compound  space group  case  method  net magnetization [μ_B/atom]  experiment
SnFeMn2  F-43m  -  hybrid DFT (HSE06)  2.69  SnFeMn2 (alloy, P63/mmc): saturation moment per atom 1.045 μB (5 K, neutron powder diffraction)
CuNi8Co4  C2/m  -  DFT-PBEsol  0.89  -
Pt7V(100) slab  I4/mmm  7.8 Å film  DFT (r2SCAN)  0.06  -
VCuK2S4(100) slab  Fddd  5.3 Å film  hybrid DFT (HSE06)  0.12  -
GeTiTe3  R-3  -  MS-PBEl  0.11  -
GaCoRhNb(110) slab  F-43m  6.4 Å film  DFT-PBEsol  0.00  -
Co  Fm-3m  -  OFR2  1.65  saturation moment per atom 1.7 μB (fcc, bulk phase value)
AgAuMn(110) slab  I4mm  4.7 Å film  DFT (r2SCAN)  1.51  -
Ga2Fe3(10-11) slab  R-3m  4.2 Å film  PBEsol+SOC  1.45  -
NdSF  P4/nmm  -  MS0  1.00  -
SnCr4S8(110) slab  F-43m  10.6 Å film  DFT-PBEsol  0.80  -
Ru6Mn3Cr2Nb  C2/m  -  DFT (LDA)  1.09  -